Benchmark for half-Heusler LiInSn (F-43m)

Volume
- calculated, LDA: 23.9 Å³/atom
- calculated, MACE-MPA-0 (machine-learned potential): 25.85 Å³/atom
- calculated, PET-OMAD-S (machine-learned potential): 24.83 Å³/atom
- calculated, PET-MAD-S 1.6 (machine-learned potential): 24.95 Å³/atom
- calculated, PBE: 26.07 Å³/atom
- calculated, optB88-vdW: 26.88 Å³/atom
- calculated, PBE+D3(BJ): 24.98 Å³/atom
- calculated, PBEsol: 24.85 Å³/atom
- calculated, r2SCAN+rVV10: 24.94 Å³/atom
- calculated, SCAN: 24.88 Å³/atom
- calculated, r2SCAN: 25.27 Å³/atom
- measured: 24.80 Å³/atom (diffraction)

Lattice constant a
- calculated, PBE: 6.778 Å
- calculated, PBEsol: 6.681 Å
- measured: 6.676 Å (powder, diffraction)